Computed values

compound, space group, case, method, remark, result, expt.
Mo3ZrN4, "Cmmm, #65", -, PBE, -, mass density 8.515 g/cm^3; average nearest-neighbor distance ⟨dNN⟩ 2.161 Å; lattice constant a 5.784 Å; b 8.680 Å; c 3.380 Å; avg. NN distance at the Mo site (6 neighbors) 2.193 Å, -
cubic PbCsBr3, "Pm-3m, #221", -1.2% uniaxial deformation along [110], PBE, -, mass density 4.455 g/cm^3; average nearest-neighbor distance ⟨dNN⟩ 3.240 Å; shortest center-to-vertex distance in the Br coordination polyhedron 2.998 Å; distance from Br to its farthest first-shell neighbor 3.005 Å; ⟨ε⊥⟩ 0.449 %, "unstrained PbCsBr3 (orthorhombic, Pnma): density 4.86 g/cm³"
ZnCa3S4, "Pm-3m, #221", -, r2SCAN, -, mass density 3.002 g/cm^3; average nearest-neighbor distance ⟨dNN⟩ 2.789 Å; lattice constant a 5.579 Å; avg. NN distance at the S site (6 neighbors) 2.789 Å, -
fcc W, -, -, PBEsol, -, mass density 19.07 g/cm^3; average nearest-neighbor distance ⟨dNN⟩ 2.829 Å; lattice constant a 4.000 Å; avg. NN distance at the W site (12 neighbors) 2.829 Å, "W (A2, Im-3m): density 19.35 g/cm³; W (cubic close packed, Fm-3m): a = 4.17 Å (film, evaporated on to cold surface)"
MgLi2SiGe2, "R3m, #160", -, PBE, -, mass density 3.077 g/cm^3; average nearest-neighbor distance ⟨dNN⟩ 2.558 Å; lattice constant a 4.313 Å; c 21.26 Å; avg. NN distance at the Si site (10 neighbors) 2.903 Å, -
orthorhombic BaF2, Pnma, -, PBE, -, mass density 5.183 g/cm^3; average nearest-neighbor distance ⟨dNN⟩ 2.658 Å; lattice constant a 6.811 Å; b 4.115 Å; c 8.016 Å; avg. NN distance at the Ba site (7 neighbors) 2.703 Å, density 5.409 g/cm³ (orthorhombic)
WFeBa2O6 double perovskite, "Fm-3m, #225", +1% equibiaxial strain in (001), PBEsol, -, mass density 7.620 g/cm^3; average nearest-neighbor distance ⟨dNN⟩ 2.141 Å; shortest center-to-vertex distance in the O coordination polyhedron 1.942 Å; distance from O to its farthest first-shell neighbor 2.126 Å; strain component in the direction normal to (001) -0.988 %, -
AlGaSb2, "P2/m, #10", -, PBEsol, -, mass density 4.803 g/cm^3; average nearest-neighbor distance ⟨dNN⟩ 2.594 Å; lattice constant a 7.535 Å; b 4.359 Å; c 7.593 Å; β (conventional cell) 109.4 deg, -
MnCs2Se2, "Ibam, #72", -, r2SCAN, -, mass density 4.258 g/cm^3; average nearest-neighbor distance ⟨dNN⟩ 3.018 Å; lattice constant a 7.602 Å; b 14.48 Å; c 6.781 Å; avg. NN distance at the Se site (2 neighbors) 2.581 Å, "a = 7.589, b = 14.323, c = 6.684 Å (diffraction, on the paper's own axes)"
MnScSr2O5F, "Pmmm, #47", -, PBEsol, not the ground state, mass density 5.112 g/cm^3; average nearest-neighbor distance ⟨dNN⟩ 2.069 Å; lattice constant a 3.935 Å; b 3.943 Å; c 7.832 Å; avg. NN distance at the Sc site (6 neighbors) 2.003 Å, -
Fe2SeTe, P3m1, -, PBE, -, mass density 7.082 g/cm^3; average nearest-neighbor distance ⟨dNN⟩ 2.613 Å; lattice constant a 3.770 Å; c 6.064 Å; avg. NN distance at the Fe site (7 neighbors) 2.667 Å, -
AlGa2N3, "C2/c, #15", -, PBEsol, -, mass density 6.375 g/cm^3; average nearest-neighbor distance ⟨dNN⟩ 2.060 Å; lattice constant a 5.108 Å; b 8.837 Å; c 5.107 Å; β (conventional cell) 109.6 deg, -
AlRuLa2O6, "P4/mmm, #123", -, PBEsol, -, mass density 7.278 g/cm^3; average nearest-neighbor distance ⟨dNN⟩ 2.059 Å; lattice constant a 3.856 Å; c 7.700 Å; avg. NN distance at the Ru site (6 neighbors) 1.954 Å, -
Ga4GeTe7, "P-3m1, #164", -, r²SCAN+rVV10, -, mass density 6.318 g/cm^3; average nearest-neighbor distance ⟨dNN⟩ 2.775 Å; lattice constant a 4.029 Å; c 23.27 Å; avg. NN distance at the Ga site (6 neighbors) 2.866 Å, -
rock-salt BaS, Fm-3m, +0.5% biaxial strain in the (001) plane, PBEsol, -, mass density 4.333 g/cm^3; average nearest-neighbor distance ⟨dNN⟩ 3.176 Å; shortest center-to-vertex distance in the S coordination polyhedron 3.176 Å; distance from S to its farthest first-shell neighbor 3.197 Å; strain component in the direction normal to (001) -0.158 %, "unstrained BaS (halite type, Fm-3m): density 4.38 g/cm³"
ZrO2, "P42/nmc, #137", -, LDA, -, mass density 6.304 g/cm^3; average nearest-neighbor distance ⟨dNN⟩ 2.075 Å; lattice constant a 3.563 Å; c 5.114 Å; d_min(Zr–any atom) 2.075 Å, "density 6.1 g/cm³ (tetragonal), a = 3.599, c = 5.159 Å (powder X-ray diffraction)"